r2SCAN run on tetragonal YbNi4P2 in P42/mnm, No. 136 finished: calculated band gap E_g = 0.00 eV; vs measured: band gap = 0 eV (a metal, no gap)
HSE06 run on orthorhombic BiO(PO4) in P212121, No. 19 finished: calculated band gap E_g = 2.42 eV
r2SCAN run on CaNi4B in P6/mmm finished: calculated band gap E_g = 0.00 eV
HSE06 run on triclinic Bi14MoO24 in P1, No. 1 finished: calculated band gap E_g = 3.99 eV
HSE06 run on rhombohedral Zn3In2O6 in R3m, No. 160 finished: calculated band gap E_g = 2.24 eV; vs measured: Zn3In2O6 (lamellar, wurtzite-type ZnO slabs interspersed with InO3 lamella, R-3m): band gap = 2.6 eV
HSE06 run on hexagonal KInS2 in P63/mmc, No. 194 finished: calculated band gap E_g = 3.03 eV
DD-RSH-CAM with spin-orbit coupling run on chalcopyrite CuGaSe2 finished: calculated band gap E_g = 1.83 eV; vs measured: band gap = 1.71 eV (chalcopyrite)
r2SCAN run on orthorhombic Sc5Ge4 in Pnma, No. 62 finished: calculated band gap E_g = 0.00 eV
DD-r²SCANH with spin-orbit coupling run on rhombohedral Ca3MoO6 in R-3, No. 148 finished: calculated band gap E_g = 5.01 eV
G0W0 with spin-orbit coupling run on tetragonal ordered Mg0.75Zn0.25O in I4/mmm, No. 139 finished: calculated band gap E_g = 5.38 eV
r²SCAN0 run on rhombohedral ZnAl2O4 in R-3, No. 148 finished: calculated band gap E_g = 6.59 eV
an optimally tuned hybrid with spin-orbit coupling run on Ag3AsS4 in Pmn21 finished: calculated band gap E_g = 1.74 eV
HSE06 run on LuAM (Lu4Al2O9) finished: calculated band gap E_g = 5.77 eV
r²SCAN+rVV10 run on La3In5O12 in Ia-3d finished: calculated band gap E_g = 2.71 eV
r²SCAN+rVV10 run on rhombohedral RbK2Ag3P2 in R-3m, No. 166 finished: calculated band gap E_g = 1.31 eV
HSE06 run on Er4O4S3 in Amm2 (remark: 4f levels left out) finished: calculated band gap E_g = 3.02 eV